2H-SnS2 (P-3m1), sheet, 2 layers by HSE06 → conduction band minimum below the vacuum level 4.94 eV [measured: SnS2 (P-3m1): electron affinity 4.2 eV]
AgAu (P-6m2, no. 187) by PBEsol → atomic volume 16.8 Å³/atom
Cd6SeS2Te3 (P31m) by LAK → calculated energy band gap 0.78 eV
(11-20)-oriented MoRu surface (P-6m2, no. 187), slab thickness = 5.5 Å by BLYP → electronic DOS in a window of about ±0.2 eV centered on the Fermi energy 1.191 states/eV per atom
O7ScSi2Y (C2, no. 5), neutral O monovacancy (site 2 of 4), 33 atoms per supercell by r²SCAN → calculated largest gap near EF 3.219 eV, calculated energy separation between the highest filled and lowest empty states 3.219 eV
YScInN3 (Imm2), (010) surface, 4.7 Å film by PBE → calculated minimum direct energy gap 1.514 eV
Mo2NbS3Se3 (Cm, no. 8) by PBE+D3(BJ) → atomic volume 18.6 Å³/atom
orthorhombic GePt by LDA → electronic DOS in a window of about ±0.2 eV centered on the Fermi energy 0.262 states/eV per atom
Cu5Lu (F-43m, no. 216), Zn replacing Cu (6-fold site), substitution level 1/20 by PBE → substitutional energy -0.16 eV
(100)-oriented barite-type BaO4Se surface, slab thickness = 9.2 Å by LAK → conduction band minimum below the vacuum level 1.85 eV
(001)-oriented C49 Si2Ti surface (Cmcm, no. 63), slab thickness = 3.6 Å by PBE → surface energy σ 1.69 J/m^2
ordered SnSe1.5S0.5, vanadium replacing Sn (next to 6 Se) in a sheet, substitution level 1/12 by PBE → unit-cell parameter a 7.611 angstrom, z_max − z_min of the atomic positions 3.232 angstrom, average nearest-neighbor distance at the 6-coordinate dopant site 2.556 angstrom, relative change in area per atom -1.055 %
RuCoCu2 (P3m1) by PET-OMat-S (machine-learned potential) → formation energy 0.16 eV atom⁻¹
ordered SrBiO2Br0.5Cl0.5 (Amm2, no. 38) by LDA → B0 50 GPa
(100)-oriented ordered W0.5Mo0.5InAs surface (C2/m, no. 12), slab thickness = 4.7 Å by PBEsol → electronic DOS in a window of about ±0.2 eV centered on the Fermi energy 1.096 states/eV per atom
Au3CoTh2 (P-6m2, no. 187) by r²SCAN → net magnetization 0.23 μ_B/atom
NbW3S7Se (Pm), neutral S vacancy (site 7 of 7), 24-atom cell by optB88-vdW → electronic DOS in a window of about ±0.4 eV centered on the Fermi energy 0.212 states/eV per atom
(010)-oriented ordered Hf0.8Zr0.2N surface (Immm, no. 71), slab thickness = 6.8 Å by PBE → mean nearest-neighbour (NN) spacing 2.208 angstrom, film thickness t from the outermost nuclear positions 4.815 angstrom, min. internuclear distance 2.137 angstrom
ordered Si0.625Ge0.375 (P-43m, no. 215) by PBEsol → unit-cell parameter a 5.527 angstrom
MnP-type PtSi by LDA (remark: doubtful: it includes the strain energy of another functional's geometry) → formation energy -0.72 eV atom⁻¹ [measured: formation enthalpy -120 kJ/mol (298.15 K)]
(11-20)-oriented MgN2Si surface (P3m1, no. 156), slab thickness = 10.8 Å by PBEsol → conduction band minimum below the vacuum level 2.93 eV
(110)-oriented ordered Zr0.5Ti0.5Si2 surface (F222, no. 22), slab thickness = 6.4 Å by PBE → work function φ 3.97 eV
ordered Ga0.375Al0.625P0.5Sb0.5 (R3m, no. 160), neutral Ga monovacancy (site 2 of 3), 48-atom supercell, elemental reference states by SevenNet-0+D3(BJ) (machine-learned potential) → defect formation energy 0.91 eV
(010)-oriented ordered Hf0.5Ti0.5Si2 surface (Amm2, no. 38), slab thickness = 3.6 Å by r²SCAN → electronic DOS in a window of about ±0.2 eV centered on the Fermi energy 0.754 states/eV per atom
(11-20)-oriented CuPt-ordered GaAs0.5Sb0.5 surface, slab thickness = 8.3 Å by PBEsol → conduction band minimum below the vacuum level 4.00 eV
(100)-oriented GaSn surface (I-4m2, no. 119), slab thickness = 11.1 Å by PBE → surface energy σ 0.30 J/m^2
ordered Mg0.5Cd0.5Ag (Fm-3m, no. 225), neutral Ag monovacancy, 32 atoms per supercell by r2SCAN+rVV10 → electronic DOS in a window of about ±0.4 eV centered on the Fermi energy 0.283 states/eV per atom
Ge2Si3 (C2/m), (001) surface, 16.0 Å film, hydrogen-capped by MACE-MPA-0 (machine-learned potential) → γ (relative to bulk and molecular H2) 0.293 J/m^2
Cu2MnS4Si (Pmn2_1, no. 31) by r²SCAN → ρ_calc 3.819 g/cm³, mean nearest-neighbour (NN) spacing 2.210 angstrom, unit-cell parameter a 7.489 angstrom, lattice parameter b 6.379 angstrom, c 6.158 angstrom, average distance between Si and its 4 nearest neighbours 2.142 angstrom [measured: density 3.7431 g/cm³ (orthorhombic, calculated from X-ray cell), a = 7.536, b = 6.442, c = 6.187 Å (295 K, powder XRD, on the paper's own axes)]
Ru3Co (C2/m), (001) surface, 13.7 Å film by PBEsol → net magnetization 0.16 μ_B/atom
AsBr3Cl2Mg4 (P-62m, no. 189) by LDA → electron band mass 0.27 m_0
bct Si (I4/mmm, no. 139) by r²SCAN → B0 89 GPa [measured: Si (diamond cubic, Fd-3m): bulk modulus 97.6 GPa (single crystal, 300 K, picosecond acoustics phonon imaging in DAC)]